Simulation summary

When MoGaO₃ in #11 is calculated with r²SCAN (remark: not the ground state), the largest atomic spin magnetic moment is 1.968 μ_B.
We ran r2SCAN+D3(BJ) on InGaS2Se in Cmc21 (-1.5% uniaxial strain along [010]) (remark: without LO-TO splitting) and found that its highest Γ-point phonon frequency is 387 cm-1.
We ran r²SCAN on tetragonal YNbO₄ in #88 (+1.6% biaxial strain in the (001) plane) and found that its energy difference ΔE with respect to the unstrained lattice is 6.509 meV/atom and its average of the two in-plane principal stresses (tension taken as positive) is 5.096 GPa.
We ran r²SCAN on δ-NbNi₃ and found that its length of lattice vector a is 4.215 Å, its lattice parameter b is 5.065 Å, its lattice parameter c is 4.511 Å, its ρ is 9.276 g/cm^3, its mean nearest-neighbour distance is 2.503 Å and its min. Ni–1NN distance is 2.492 Å. Measurements on it find a = 4.25, b = 5.11, c = 4.54 Å (diffraction, on the paper's own axes).
We ran PBEsol on Ca₂AuP in #225 and found that its E_form is -0.92 eV per atom.
When NbTa3Ru2 in Amm2 is calculated with r²SCAN, the E_form is -0.32 eV per atom.
We ran PBEsol on Ag₂ZnSiS₃Se in #8 (remark: without LO-TO splitting) and found that its highest Γ-point phonon frequency is 491 cm-1.
We ran PBEsol+SOC on Hg₃AsClI₂ in #6 and found that its Hill shear modulus is 6.53 GPa, its Young's modulus E in the Hill approximation is 16.83 GPa, its νH is 0.288, its polycrystalline longitudinal elastic wave velocity vl is 1.760 km/s and its S-wave velocity of the polycrystalline material is 0.960 km/s.